Within DFT (r2SCAN), HgZn6Te7 (R3m) is found to have an electron effective mass of 0.09 electron masses. Within DFT-PBEsol, LaCoGe3 (I4mm) is found to have a volume of 18.1 Å³ per atom. In experiments on LaCoGe3 (I4mm), the volume is 18.67 Å³/atom (diffraction). Within AK13, orthorhombic MgSiN2 (Pna2_1) is found to have an onset of strong absorption (10 per μm) of 6.794 eV, a reflectance at 589 nm of 10.06 %, a refractive index at 589 nm of 1.929, an extinction coefficient at 589 nm of 0.000, a refractive index at 193 nm of 2.487 and an extinction coefficient at 193 nm of 0.049. Within LDA+SOC, Kr (Fm-3m) (under 1 GPa) is found to have a hole mass (harmonic mean over directions) of 1.559 m_e. K4Co7O16 (P2_1) was studied in DFT-PBEsol, where its shear modulus (Hill average) equals 28.30 GPa, its Young's modulus (Hill average) equals 75.21 GPa, its largest spin moment on one atom equals 2.386 μB, its Poisson's ratio (Hill average) equals 0.329, its longitudinal speed of sound in a polycrystal equals 5.189 km/s and its transverse speed of sound in a polycrystal equals 2.621 km/s. Within PET-OMAD-S (machine-learned potential), RbNbP2O8 (C2/m) (remark: doubtful: the cell is unstable against strain in DFT) is found to have a shear modulus (Hill average) of 16.48 GPa, a Young's modulus (Hill average) of 41.16 GPa, a Poisson's ratio (Hill average) of 0.249, a longitudinal speed of sound in a polycrystal of 3.948 km/s, a transverse speed of sound in a polycrystal of 2.283 km/s and an elastic Debye temperature of 298.7 K. Within v2-sregTM, Y2Zn2In (P4/mbm) (remark: doubtful) is found to have a density of states within about 0.2 eV of the Fermi level of 0.830 states/eV per atom. Mn4ZnGaC2 (P-6m2) was studied in DFT-PBEsol, where its magnetic moment equals 0.91 μB per atom. Within DFT (r2SCAN), Sm6TaO12 (R-3) is found to have a magnetic moment of 1.53 μB per atom. Within PET-MAD-S 1.6 (machine-learned potential), KMg2F5 (Immm) is found to have a lowest optical phonon at the zone centre (negative if imaginary) of 86.49 cm⁻¹. Within DFT-PBEsol, C15 YAl2 is found to have a lowest optical phonon at the zone centre (negative if imaginary) of 159.2 cm⁻¹. Co6In2SnSb (P-6m2) was studied in DFT-PBEsol, where its density of states within about 0.2 eV of the Fermi level equals 1.447 states/eV per atom, its spin polarisation near the Fermi level equals -56.56 % and its largest spin moment on one atom equals 1.147 μB. Within hybrid DFT (HSE06), Cd2SnGeAs4 (I-42m) is found to have a density of states within about 0.2 eV of the Fermi level of 0.016 states/eV per atom. Within DFT-PBEsol, TiNiCu4Al2 (Pmmm) is found to have a lowest optical phonon at the zone centre (negative if imaginary) of 96.37 cm⁻¹. V3W2C2N3 (R3m) was studied in PBEsol+DMFT, where its largest lasting moment of a d shell in the paramagnet equals 0.800 μB, its largest instantaneous moment of a d shell equals 1.944 μB and its mass enhancement of the quasiparticles equals 1.435. Within MACE-MPA-0 (machine-learned potential), TiNiZn4Cd2 (P4/mmm) (remark: doubtful: it relaxed to a cell whose proportions differ from the given one's by over 8%) is found to have a volume of 15.9 Å³ per atom.